First-principles data

When AlSb in No. 216 is calculated with DFT-HSE06, the calculated smallest direct band-gap energy E<sub>g</sub>,dir is 2.31 eV. As measured, it has a smallest direct gap of 2.3 eV (zincblende, 295 K, critical point E0, electroreflectance).

We ran DFT-HSE06 on AgAlSnS<sub>4</sub> in No. 82 and found that its calculated smallest direct band-gap energy E<sub>g</sub>,dir is 2.86 eV and its calculated E<sub>g</sub> (with SOC) is 2.74 eV.

We ran DFT-HSE06 on HoH<sub>2</sub>Cl in No. 166 (remark: 4f levels left out) and found that its calculated smallest direct band-gap energy E<sub>g</sub>,dir is 2.70 eV and its calculated E<sub>g</sub> (with SOC) is 2.44 eV.

When double perovskite LiSm<sub>2</sub>IrO<sub>6</sub> is calculated with DFT-r2SCAN (remark: 4f levels left out), the calculated smallest direct band-gap energy E<sub>g</sub>,dir is 0.32 eV.

We ran DFT-HSE06 on NaAsF<sub>6</sub> in No. 225 and found that its calculated smallest direct band-gap energy E<sub>g</sub>,dir is 8.15 eV and its calculated E<sub>g</sub> (with SOC) is 8.14 eV.

We ran DFT-r2SCAN on BaP2 in P21/c and found that its calculated smallest direct band-gap energy E<sub>g</sub>,dir is 0.77 eV.

We ran DFT-HSE06 on Ca2InTaO6 in P21/c and found that its calculated smallest direct band-gap energy E<sub>g</sub>,dir is 5.85 eV.

We ran DFT-HSE06 on LaSiO<sub>3</sub>F in No. 190 and found that its calculated smallest direct band-gap energy E<sub>g</sub>,dir is 7.44 eV, its calculated E<sub>g</sub> (with SOC) is 7.33 eV, its calculated density is 4.92 g/cm^3 and its energy relative to competing phases is 4 meV/atom.

We ran DFT-HSE06 on Ti<sub>3</sub>O<sub>3</sub>N<sub>2</sub> in No. 63 and found that its calculated smallest direct band-gap energy E<sub>g</sub>,dir is 2.90 eV, its calculated density is 4.03 g/cm^3 and its energy relative to competing phases is 13 meV/atom.

We ran DFT-HSE06 on Sr<sub>5</sub>Ge<sub>2</sub>N<sub>6</sub> in No. 15 and found that its calculated smallest direct band-gap energy E<sub>g</sub>,dir is 2.62 eV and its calculated E<sub>g</sub> (with SOC) is 2.51 eV.

When Ba2BiSbO6 in R-3 is calculated with DFT-HSE06, the calculated smallest direct band-gap energy E<sub>g</sub>,dir is 3.95 eV and the calculated E<sub>g</sub> (with SOC) is 2.57 eV.

We ran r2SCAN+U on Sc2V2O7 in C2/m and found that its calculated smallest direct band-gap energy E<sub>g</sub>,dir is 0.94 eV.

We ran DFT-HSE06 on Ag<sub>2</sub>O<sub>3</sub> in No. 43 and found that its calculated smallest direct band-gap energy E<sub>g</sub>,dir is 1.96 eV.

We ran DFT-HSE06 on SrAl<sub>2</sub>Ge<sub>2</sub>O<sub>8</sub> in No. 15 and found that its calculated smallest direct band-gap energy E<sub>g</sub>,dir is 5.78 eV.

When Ca2In2O5 in Pnma is calculated with DFT-HSE06, the calculated smallest direct band-gap energy E<sub>g</sub>,dir is 2.71 eV, the calculated density is 5.06 g/cm^3 and the energy relative to competing phases is 55 meV/atom.

We ran DFT-HSE06 on Ag<sub>2</sub>MgGeSe<sub>4</sub> in No. 82 and found that its calculated smallest direct band-gap energy E<sub>g</sub>,dir is 1.58 eV and its calculated E<sub>g</sub> (with SOC) is 1.52 eV.

We ran DFT-HSE06 on Sr<sub>3</sub>Al<sub>2</sub>O<sub>6</sub> in No. 161 and found that its calculated smallest direct band-gap energy E<sub>g</sub>,dir is 5.15 eV. As measured, Sr3Al2O6 (Pa-3) has a band gap of 6.3 eV.

We ran HSE06+D3 on Sb<sub>2</sub>Te<sub>3</sub> in No. 166 and found that its calculated smallest direct band-gap energy E<sub>g</sub>,dir is 0.20 eV, its calculated E<sub>g</sub> (with SOC) is 0.16 eV, its calculated density is 6.84 g/cm^3 and its energy relative to competing phases is -34 meV/atom. Experiment gives Sb2Te3 (R-3m) a band gap of 0.28 eV and a density of 6.44 g/cm³ (tetradymite).

When Ba<sub>2</sub>PdO<sub>3</sub> in No. 71 is calculated with DFT-HSE06, the calculated smallest direct band-gap energy E<sub>g</sub>,dir is 2.12 eV.

We ran DFT-HSE06 on SmBiS3 in Pnma (remark: 4f levels left out) and found that its calculated smallest direct band-gap energy E<sub>g</sub>,dir is 2.29 eV.

We ran DFT-HSE06 on Mg<sub>2</sub>NbN<sub>3</sub> in No. 15 and found that its calculated smallest direct band-gap energy E<sub>g</sub>,dir is 3.09 eV, its calculated density is 4.17 g/cm^3 and its energy relative to competing phases is -131 meV/atom.

When Bi2TeS5 in P21/m is calculated with DFT-HSE06, the calculated smallest direct band-gap energy E<sub>g</sub>,dir is 2.27 eV.

When AgCSO3F3 in R-3 is calculated with DFT-HSE06, the calculated smallest direct band-gap energy E<sub>g</sub>,dir is 5.45 eV and the calculated E<sub>g</sub> (with SOC) is 4.70 eV.

When K<sub>2</sub>Ca<sub>2</sub>Si<sub>2</sub>O<sub>7</sub> in No. 193 is calculated with DFT-HSE06, the calculated smallest direct band-gap energy E<sub>g</sub>,dir is 4.55 eV.